According to PET-OMAD-S (machine-learned potential), Al1 In1 P2 (#156) has an elastic constant C44 of 28.91 GPa, a Voigt-Reuss-Hill Poisson ratio ν_VRH of 0.297, an empirical Vickers hardness estimate of 5.163 GPa, a vL (polycrystal) of 5.655 km/s, a transverse acoustic velocity vT in polycrystalline form of 3.038 km/s and a Debye characteristic temperature from elastic data of 356.0 K.

According to LDA, Al1 Ga3 Sb4 (#215) has a mh* (harmonic average over directions) of 0.067 m0.

At the GGA-PBEsol level, epsilon-FeSi (P213) (at 8 GPa) shows a Hill shear modulus of 167.9 GPa, a Young's modulus (Voigt–Reuss–Hill average) of 419.2 GPa, an elastic constant C11 of 483.9 GPa, an elastic constant C12 of 174.2 GPa, an elastic constant C44 of 177.2 GPa and a Voigt-Reuss-Hill Poisson ratio ν_VRH of 0.248. Experiment gives FeSi (P213) at ambient pressure a shear modulus of 116.5 GPa (ultrasonic interferometry with synchrotron X-rays), a Young's modulus of 310 GPa, a C11 of 316.7 GPa (single crystal, 300 K), a C12 of 112.9 GPa (single crystal, 292.8 K, ultrasonic pulse-echo) and a C44 of 125.2 GPa (single crystal, 300 K).

At the GGA-PBEsol level, ZrPtGe (F-43m) (-3% uniaxial strain along [110]) shows an atomic volume of 19.0 Å^3/atom. Measurements on unstrained ZrPtGe (Pnma) find a volume of 16.91 Å³/atom (295 K, diffraction).

According to r²SCAN, Nb2CSi (P-6m2) (remark: without LO-TO splitting) has a highest Γ-point phonon frequency of 618 cm-1.

At the GGA-PBE level, Al1 C1 Ti3 (#221) (-2.25% biaxial strain in the (001) plane) shows a DOS near EF (about ±0.2 eV) of 0.615 states/eV per atom.

At the GGA-PBEsol level, IrO2 (P42/mnm) (-1.2% biaxial strain in the (001) plane) shows an atomic volume of 10.3 Å^3/atom. In experiments on unstrained IrO2 (P42/mnm), the volume is 10.68 Å³/atom (diffraction).

According to PBE+D3(BJ), cubic LuH2 has a Debye characteristic temperature from elastic data of 393.6 K. Experiment gives it a Debye temperature of 361 K.

At the GGA-PBEsol level, rocksalt ZrC (+1.5% biaxial strain in the (001) plane) shows a lowest q = 0 optical phonon frequency ν_opt (minus sign if imaginary) of 396.5 cm-1, a phonon-limited in-plane resistivity ρab at 300 K of 18.73 μΩ cm, a c-axis ρe-ph at 300 K of 17.07 μΩ cm, a total EPC strength λ of 0.188 and a mean free path le of conduction electrons at 300 K of 19.61 nm. When unstrained ZrC (Fm-3m) is measured, the resistivity is 70 μΩ cm (298 K). When unstrained ZrC (fcc, Fm-3m) is measured, the resistivity is 63.4 μΩ cm.

According to GGA-PBEsol, Al2 As1 Sb1 (#115) (-0.75% biaxial strain in the (001) plane) has a mh* (harmonic average over directions) of 0.187 m0, a Hill shear modulus of 33.63 GPa, a Young's modulus (Voigt–Reuss–Hill average) of 85.82 GPa, an elastic constant C11 of 116.3 GPa and an elastic constant C12 of 26.97 GPa.

According to GGA-PBEsol, Ca3Pb (Pm-3m) has a ΔEf of -0.42 eV per atom.

According to GGA-PBEsol, marcasite-type OsSb2 has an average electron effective mass of 0.65 m0.

At the GGA-PBE level, rocksalt PbSe (at 8 GPa) (remark: without LO-TO splitting) shows a highest Γ-point phonon frequency of 90 cm-1. When PbSe (NaCl type, Fm-3m) at ambient pressure is measured, the zone-centre TO phonon is 44 cm⁻¹ (77 K).

According to LAK, Al3 P1 Sb2 (#119) (+3.38% shear strain between [001] and [100]) has an average electron effective mass of 0.27 m0.

According to PET-OMat-S (machine-learned potential), VGa2 (P6/mmm) has an atomic volume of 14.9 Å^3/atom.

According to optB88-vdW, Cs2SnI6 (Fm-3m) has a vL (polycrystal) of 2.163 km/s, a transverse acoustic velocity vT in polycrystalline form of 1.150 km/s and a Debye characteristic temperature from elastic data of 107.2 K.

According to PET-MAD-S 1.6 (machine-learned potential), rocksalt PbS has an atomic volume of 26.8 Å^3/atom. As measured, it has a volume of 26.15 Å³/atom (diffraction).

At the PET-MAD-S 1.6 (machine-learned potential) level, Cd1 Ir1 Si3 (#107) shows an elastic constant C44 of 39.42 GPa, a Voigt-Reuss-Hill Poisson ratio ν_VRH of 0.366, a vL (polycrystal) of 4.645 km/s, a transverse acoustic velocity vT in polycrystalline form of 2.137 km/s and a Debye characteristic temperature from elastic data of 283.4 K.

According to GGA-PBEsol, pyrite-type PtBi2 has an atomic volume of 25.3 Å^3/atom. Measurements on it find a volume of 25.08 Å³/atom (diffraction).

At the GGA-PBEsol level, Al2 P1 Sb1 (#160) shows a Hill shear modulus of 34.69 GPa, a Young's modulus (Voigt–Reuss–Hill average) of 88.50 GPa, an elastic constant C11 of 116.7 GPa, an elastic constant C12 of 40.71 GPa and an elastic constant C13 of 36.16 GPa.

At the optB88-vdW level, PtAg2 (P-3m1) shows an atomic volume of 16.9 Å^3/atom.

At the GGA-PBEsol level, rock-salt SrSe (Fm-3m) shows an elastic constant C44 of 21.35 GPa, a Voigt-Reuss-Hill Poisson ratio ν_VRH of 0.235, a vL (polycrystal) of 4.268 km/s, a transverse acoustic velocity vT in polycrystalline form of 2.511 km/s and a Debye characteristic temperature from elastic data of 267.1 K.

According to rigid-ion Morse (force field), Mg1 O2 Zn1 (#166) (+0.8% uniaxial strain along [1-100]) (remark: without LO-TO splitting) has a highest Γ-point phonon frequency of 703 cm-1.

According to r²SCAN, WC-type TaN (+4.5% uniaxial strain along [0001]) has a DOS near EF (about ±0.2 eV) of 0.027 states/eV per atom, an E_strained − E_unstrained of 51.16 meV/atom and a uniaxial stress (+ tensile, − compressive) of 33.01 GPa.

At the GGA-PBEsol level, zincblende AlP shows a directionally averaged lattice thermal conductivity κL at 300 K of 85.90 W/(m K) and an orientation-averaged phonon thermal conductivity at 300 K for isotopically pure material of 85.90 W/(m K). Measurements on it find a thermal conductivity of 0.9 W/(cm K) (zincblende).

At the PET-OMAD-S (machine-learned potential) level, ScGaPAs (R3m) (on the lattice of InGaPAs) shows a Hill shear modulus of 11.13 GPa, a Young's modulus (Voigt–Reuss–Hill average) of 31.64 GPa, an elastic constant C11 of 87.85 GPa, an elastic constant C12 of 52.88 GPa, an elastic constant C13 of 52.61 GPa and an elastic constant C33 of 114.3 GPa.

According to GW (G0W0@PBE), zincblende ZnS (+1.5% uniaxial strain along [111], other dimensions held) has a theoretical Eg (direct) of 3.280 eV. Measurements on unstrained ZnS (zinc blende, F-43m) find a band gap of 3.68 eV (direct, bulk).

At the r²SCAN level, Pt2Cu (P-3m1) shows an electrical resistivity at 300 K of 6.6 μΩ cm.

At the GGA-PBEsol level, Ba2 I1 P1 (#166) shows a mh* (harmonic average over directions) of 1.230 m0, a Hill shear modulus of 15.28 GPa, a Young's modulus (Voigt–Reuss–Hill average) of 38.92 GPa, an elastic constant C11 of 51.83 GPa and an elastic constant C12 of 16.73 GPa.

According to GGA-PBEsol, Bi2 Cd1 Mg2 (#164) has a calculated density of 6.824 g/cc, an average nearest-neighbor distance ⟨dNN⟩ of 2.982 angstrom, a lattice parameter along the a axis of 4.680 angstrom, a cell parameter along the c axis of 7.428 angstrom and a ⟨dNN⟩ (Cd site, 6-fold coordination) of 3.156 angstrom.

At the PET-OMAD-S (machine-learned potential) level, Cu1 In1 Pd2 (#187) shows an atomic volume of 15.6 Å^3/atom.

According to GGA-PBEsol, matlockite-type BaFCl (P4/nmm) (at 6 GPa) has a volume change of -9.376 %.